DFT results

GGA-PBEsol gives YCrO3 [Pnma] (+1% biaxial strain in the (100) plane) (remark: not the ground state) a magnetic moment per atom of 0.6 μ_B/atom.

GGA-PBEsol predicts that a two-dimensional crystal of HfMoTe4 (lattice parameters set to TiMoTe4 values) has an E_vac − E_F of 4.7 eV.

optB88-vdW predicts that Pb4C3Ge [P3m1] has a formation energy per atom of 1.2 eV per atom.

DFT-LDA predicts that Pd2Au2In3Sn [Amm2] (uniaxially strained by +2.4% along [001], zero transverse strain) has a density of states within about 0.4 eV of the Fermi energy of 0.337 states/eV per atom and a uniaxial stress σ (positive in tension) of 3.461 GPa.

CHGNet 0.3.0 (machine-learned potential) predicts that CdHgSeTe [R3m] (under 1 GPa pressure) has an average volume per atom of 32 Å³ per atom.

MACE-MPA-0 (machine-learned potential) gives Sr2HfTiO6 [P4/mmm] (at 3 GPa) an average volume per atom of 13 Å³ per atom.

GGA-PBEsol gives La3Mn3Al2C2 [P-4m2] a unit-cell parameter a of 4.504 Å, a cell parameter along the c axis of 9.437 Å, a ρ_calc of 5.722 g/cm^3, a mean nearest-neighbour distance of 2.337 Å, a shortest Mn–X distance (X in the first shell) of 1.807 Å and a largest Mn–ligand distance in the first coordination shell of 2.274 Å.

GGA-PBE gives NaPb2LaTi4O12 [P-42m] a formation energy per atom of -2.6 eV per atom.

GGA-PBE predicts that Mg3Zn5S8 [Pm] has a CBM effective mass of 0.21 m_e.

PET-OMAD-S (machine-learned potential) gives Al4C2TeSe [R3m] a wavenumber of the lowest-lying optical phonon at the Brillouin zone centre (negative if imaginary) of 23.57 cm-1.

GFN1-xTB (tight binding) gives cubic BP (-1.5% strain applied along the [111] axis) (remark: without LO-TO splitting) a highest Γ-point phonon frequency of 804 cm-1. Experiment gives unstrained BP (zinc blende, F-43m) a highest zone-centre phonon of 794 cm⁻¹ (300 K, Raman scattering).

MACE-MPA-0 (machine-learned potential) gives Cd2SSe [P4/mmm] a wavenumber of the lowest-lying optical phonon at the Brillouin zone centre (negative if imaginary) of 31.32 cm-1.

HSE predicts that B-α CsSnI3 (uniaxially strained by +1.6% along [001], zero transverse strain) has a calculated band gap E_g of 0.8 eV.

DFT-LDA predicts that NaTmO2 [I41/amd] has a maximum spin magnetic moment on a single atom of 1.770 μ_B.

EAM (force field) gives TiCoCu2 [P4mm] (remark: doubtful: it relaxed to a cell whose proportions differ from the given one's by over 8%; without LO-TO splitting) a highest Γ-point phonon frequency of 262 cm-1.

r²SCAN+rVV10 gives GaSbI [P-3m1] a density of states within about 0.2 eV of the Fermi energy of 0.350 states/eV per atom.

MACE-MPA-0 (machine-learned potential) gives rutile SnO2 (ε_biax = +1% in the (001) plane) (remark: without LO-TO splitting) a highest Γ-point phonon frequency of 690 cm-1. In the lab, unstrained SnO2 (rutile (cassiterite), P42/mnm) shows a highest zone-centre phonon of 773 cm⁻¹ (Raman).

r²SCAN predicts that B1 CdS (ε_biax = +3% in the (001) plane) (remark: without LO-TO splitting) has a highest Γ-point phonon frequency of 190 cm-1. In experiments on CdS (F-43m), the highest zone-centre phonon is 246 cm⁻¹ (film, 4.1 nm, 100 K, in situ resonant Raman).

DFT-LDA predicts that MnZn [Pm-3m] has an average volume per atom of 12 Å³ per atom. Experimentally, MnZn (Pm-3m) has a volume of 14.47 Å³/atom (diffraction).

LAK gives a two-dimensional crystal of GeBi2Te4 a calculated E_g (direct) of 0.797 eV.

GGA-PBE gives ilmenite-type ZnSiO3 [R-3] an average volume per atom of 9 Å³ per atom. Experiment gives ZnSiO3 (C2/c) a volume of 11.05 Å³/atom (diffraction).

TASK predicts that Mg3CdO4 [Pm-3m] (under 4.5 GPa pressure) has a calculated band gap E_g of 3.0 eV.

GGA-PBE gives FeCoNi2B2 [Fmm2] a density of states within about 0.2 eV of the Fermi energy of 0.894 states/eV per atom, a spin polarization around the Fermi energy of -38.50 % and a maximum spin magnetic moment on a single atom of 2.092 μ_B.

GGA-PBE gives Ga2TeS [R-3m] a calculated band gap E_g of 0.0 eV.

optB88-vdW predicts that HfNb2N3 [P-3m1] (at 7.5 GPa) has a density of states within about 0.2 eV of the Fermi energy of 0.422 states/eV per atom.

PET-OMat-S (machine-learned potential) gives L10 NiCu (+1% strain applied along the [110] axis) an energy difference ΔE with respect to the unstrained lattice of 0.371 meV per atom and a uniaxial stress σ (positive in tension) of 1.056 GPa.

SevenNet-l3i5 (machine-learned potential) predicts that rock-salt ZrN [Fm-3m] (-0.8% uniaxial strain along [001]) has an average volume per atom of 12 Å³ per atom. Experimentally, unstrained ZrN (Fm-3m) has a volume of 11.99 Å³/atom (diffraction).

GGA-PBE predicts that a two-dimensional crystal of MoS2 (remark: without LO-TO splitting) has a highest Γ-point phonon frequency of 459 cm-1.

LDA (VWN) gives HfVGe2 [R-3m] (lattice parameters set to HfTiGe2 values) a density of states within about 0.2 eV of the Fermi energy of 0.804 states/eV per atom, an average v_F of 2.432 10⁵ m/s, a spin polarization around the Fermi energy of 27.85 % and a maximum spin magnetic moment on a single atom of 0.600 μ_B.

PBE+D3(BJ) gives W3TiSSe7 [P3m1] a formation energy per atom of -0.7 eV per atom.

GGA-PBE gives MgO2 [R-3m] an average volume per atom of 10 Å³ per atom.

GW (G₀W₀@PBEsol) predicts that Ca3CdO4 [Cmmm] (-0.5% strain applied along the [100] axis) has a calculated E_g (direct) of 4.469 eV.